Computed values

As measured, CuO2 (Fmmm) has a volume of 18.93 Å³/atom (diffraction). At the rev-vdW-DF2 level, CuO2 [Cmcm] shows a volume of 9.4 Å³ per atom.

According to MACE-MPA-0 (machine-learned potential), Sc3Au2Ag [P4/mmm] has a volume of 20.0 Å³ per atom.

At the GGA-PBEsol level, Mg2NiPdO6 [R3] shows a volume of 9.9 Å³ per atom.

At the GGA-PBEsol level, Sc4AgNi2Hg [R-3m] shows a volume of 17.7 Å³ per atom.

As measured, unstrained LaGa2 (P6/mmm) has a volume of 23.71 Å³/atom (diffraction). According to DFT-LDA, LaGa2 [P6/mmm] (+1% uniaxial strain parallel to [1-100]) has a volume of 22.7 Å³ per atom.

According to DFT-LDA, α-O (input structure in space group C2/m) has a volume of 14.7 Å³ per atom.

At the r²SCAN level, MgHg3SeTe3 [P3m1] shows a volume of 33.7 Å³ per atom.

According to r²SCAN, ZrTi2Pt2NiGe3 [P1] (P1 configuration, 50% heteroatomic pairs) has a volume of 17.3 Å³ per atom.

According to SevenNet-l3i5 (machine-learned potential), ordered ScTe0.5Se0.5 [R3m] (R3m configuration, 55% heteroatomic pairs) has a volume of 23.1 Å³ per atom.

According to PET-OMat-S (machine-learned potential), Na2PbI4 [Cmmm] has a volume of 40.7 Å³ per atom.

At the r²SCAN+D3(BJ) level, CaBiO3 [R-3] shows a volume of 15.0 Å³ per atom.

According to GGA-PBEsol, BaPb3 [R-3m] has a volume of 32.5 Å³ per atom.

According to r²SCAN+rVV10, PdAuSb2 [P-3m1] (P = 2 GPa) has a volume of 21.6 Å³ per atom.

At the TM level, ScNbCo4 [F-43m] shows a volume of 12.6 Å³ per atom.

According to GGA-PBEsol, CdPb4SeTe4 [Imm2] has a volume of 31.9 Å³ per atom.

According to SCAN+rVV10, Ba2CdH6 [I4/mmm] has a volume of 14.6 Å³ per atom.

According to BEEF-vdW, Hg7S2Te5 [R3m] has a volume of 35.3 Å³ per atom.

At the PET-MAD-S 1.6 (machine-learned potential) level, Pb2Ge3Se5 [R-3m] shows a volume of 25.3 Å³ per atom.

According to GGA-PBEsol, AgZnSbO4 [I-4] has a volume of 16.0 Å³ per atom.

According to GGA-PBEsol, AgNiS2 [P63/mmc] (biaxially strained by +2.25% in the (0001) plane) has a volume of 17.5 Å³ per atom.

At the r²SCAN level, Hf2Zr2O [P4/mmm] shows a volume of 18.4 Å³ per atom.

At the GGA-PBEsol level, LaAg2Ga2 [I4/mmm] shows a volume of 20.4 Å³ per atom.

At the GGA-PBEsol level, Mn2CdGa [P4/mmm] shows a volume of 14.5 Å³ per atom.

According to PET-OMat-S (machine-learned potential), BaCaMn4As4 [Pm] has a volume of 20.3 Å³ per atom.

Experimentally, Ta3Au (Pm-3n) has a volume of 17.78 Å³/atom (diffraction). At the PET-OMat-S (machine-learned potential) level, A15 Ta3Au [Pm-3n] shows a volume of 17.9 Å³ per atom.

When SrTiP2O8 (C2/c) is measured, the volume is 12.90 Å³/atom (293 K, diffraction). According to r²SCAN, SrTiP2O8 [P-3m1] has a volume of 13.0 Å³ per atom.

According to r²SCAN, KLi3H4Se4 [P2] has a volume of 21.0 Å³ per atom.

At the PET-OMat-S (machine-learned potential) level, CsCd4Bi3 [P4/mmm] shows a volume of 35.8 Å³ per atom.

According to HSE06+D3, C18H22As2O4 [P-1] has a volume of 10.2 Å³ per atom.

According to DFT-LDA, Hf2MnRh [P4/mmm] has a volume of 15.5 Å³ per atom.

At the r²SCAN level, YMn2Sn2 [I4/mmm] (remark: not the ground state) shows a volume of 22.5 Å³ per atom.

At the EAM (force field) level, Fe3Pt2Pd3 [P-4m2] shows a volume of 13.4 Å³ per atom.